First-principles data

| crystal | symmetry | case | expt. | theory | result |
|---|---|---|---|---|---|
| tetragonal lutetium niobate | P-4m2 | under 8 GPa | - | DFT (r2SCAN) | hole effective mass (harmonic mean over directions) 1.441 m_0 |
| Mg5Se4Te | I-4m2 | - | - | PET-MAD-S 1.6 (machine-learned potential) | c44 24.50 GPa; νH 0.332; vL (polycrystal) 4.468 km/s; isotropic aggregate VS 2.240 km/s; Debye temperature derived from elastic moduli 247.1 K |
| bcc lithium | - | - | volume 21.63 Å³/atom (293 K, diffraction) | DFT (PBEsol) | atomic volume 20 Å^3/atom |
| orthorhombic C3Hf3N8 | Imm2 | - | - | PET-OMAD-S (machine-learned potential) | lowest ω_opt(Γ) (< 0 if imaginary) -150.5 cm^-1 |